Computed values

Pb2Al2O5 (C2) by DFT-HSE06 => volume 16.7 Å³ per atom
indium oxide hydroxide (Pmn2_1) by DFT-r2SCAN => volume 10.0 Å³ per atom; vs measured: volume = 9.80 Å³/atom (diffraction)
Sr2OsH6 (Fm-3m) by DFT-r2SCAN => volume 12.3 Å³ per atom
NaHf3Pd5 (P4/nmm) by r²SCAN+rVV10 => volume 18.6 Å³ per atom
β-zinc molybdenum oxide by r²SCAN+rVV10 => volume 10.8 Å³ per atom; vs measured: ZnMoO4 (P-1): volume = 14.27 Å³/atom (diffraction)
TlCuWSe4 (I-4) by r²SCAN+rVV10 => volume 26.4 Å³ per atom
YNbN2 (R-3m) by DFT-r2SCAN => volume 12.3 Å³ per atom
La2SbO2 (I4/mmm) by DFT-r2SCAN => volume 23.1 Å³ per atom
Ca4Bi2Se (Pbam) by r²SCAN+rVV10 => volume 32.8 Å³ per atom
perovskite potassium zinc trifluoride by DFT-r2SCAN => volume 13.2 Å³ per atom; vs measured: volume = 13.29 Å³/atom (diffraction)
L10 VPt by DFT-PBE => volume 14.3 Å³ per atom; vs measured: volume = 14.08 Å³/atom (diffraction)
zinc aluminum telluride (Pmn2_1) by DFT-PBEsol => volume 29.9 Å³ per atom
HoIrSi3 (I4mm) by DFT-r2SCAN => volume 16.9 Å³ per atom
Ba2Ni3N2 (Cmce) by r²SCAN+rVV10 => volume 19.0 Å³ per atom
NaVO2(OH)2 (Pbcn) by DFT-r2SCAN => volume 11.3 Å³ per atom
CsCuThTe3 (Cmcm) by r²SCAN+rVV10 => volume 35.9 Å³ per atom
BaGaGe (P63/mmc) by r²SCAN+rVV10 => volume 27.3 Å³ per atom
AgCu3Cl4 (P-43m) by r²SCAN+rVV10 => volume 20.5 Å³ per atom
ZnAl2Rh2O7 (R3m) by DFT-r2SCAN => volume 10.2 Å³ per atom
HfPd2Pt (P4/mmm) by DFT-r2SCAN => volume 15.9 Å³ per atom
Hf2Pb2B (P-3m1) by DFT-r2SCAN => volume 21.8 Å³ per atom
Pr5Fe2B6 (R-3m) by DFT-r2SCAN => volume 16.8 Å³ per atom
Os3B4 (P6_3/mmc) by DFT-r2SCAN => volume 9.8 Å³ per atom
silver sulfobromide (R-3c) by DFT-r2SCAN => volume 22.6 Å³ per atom